formula; symmetry; theory; remark; volume per atom [Å³/atom]; measured
GaAlSb2; Cm; MACE-MPA-0 (machine-learned potential); doubtful: it relaxed to a cell whose proportions differ from the given one's by over 8%; 24.1; -
In2PSb; R-3m; PBEsol; -; 23.8; -
SnGeSTe; R3m; PBEsol; -; 25.0; -
C7Si; P3m1; non-SCC DFTB+LJ (tight binding); -; 7.2; -
MgZnHg6SeSTe6; R3m; PBEsol; -; 31.5; -
B2TaNbO8; I-4m2; MACE-MPA-0+D3(BJ) (machine-learned potential); -; 9.0; -
beta-SiC; -; PBE; -; 10.5; volume = 10.35 Å³/atom (diffraction)
BiSbTe2Se; R3m; LDA; -; 30.1; -
Li4ICl3; Pm-3m; PBEsol; -; 19.1; -
HfSnO4; P2/c; MACE-MPA-0 (machine-learned potential); -; 14.1; -
Li2BiNbO6; R3; PBEsol; -; 11.0; -
Ga3PAs2; Imm2; GFN1-xTB (tight binding); -; 23.5; -
In3Al2As5; Imm2; PET-OMAD-S (machine-learned potential); -; 25.9; -
Pb3SeTe2; P-3m1; PBE; -; 33.3; -
TiSn2SiO8; P3m1; PBEsol; -; 24.3; -
w-BN; P63mc; PBE; -; 6.0; BN (F-43m): volume = 5.91 Å³/atom (diffraction)
GaAlN2; P3m1; LDA; -; 10.7; -
Ni2InSb; Pmn21; PBEsol; -; 16.0; -
CdI2-type HfSe2; -; PET-OMat-S+D3(BJ) (machine-learned potential); -; 24.3; -
CeLaAl2Si2; Imm2; PBE; -; 22.3; -
SnSeS; Imma; PBE; -; 26.3; -
ZnAlGaSe4; I-4; PBE; -; 25.0; -
HfZr4N5; Immm; PBEsol; -; 11.7; -
Sc2InN3; I4/mmm; LDA; -; 11.3; -